DFT results

BiB3O6 (Pca21) / r²SCAN / shear modulus 115 GPa / Young's modulus 274 GPa / Poisson ratio 0.19 / density 6.35 g/cm³ / hydrostatic bulk modulus 148 GPa / universal anisotropy index 0.13; vs experiment: BiB3O6 (C2): bulk modulus = 38 GPa (high-pressure powder XRD); BiB3O6 (C2): density = 4.9 g/cm³
tetragonal Sr₂Ag₄ZnAl₃ (P-4m2, tetragonal) / r²SCAN / shear modulus 18.2 GPa / Young's modulus 49.8 GPa / Poisson ratio 0.37 / density 5.68 g/cm³ / hydrostatic bulk modulus 61.9 GPa / universal anisotropy index 1.9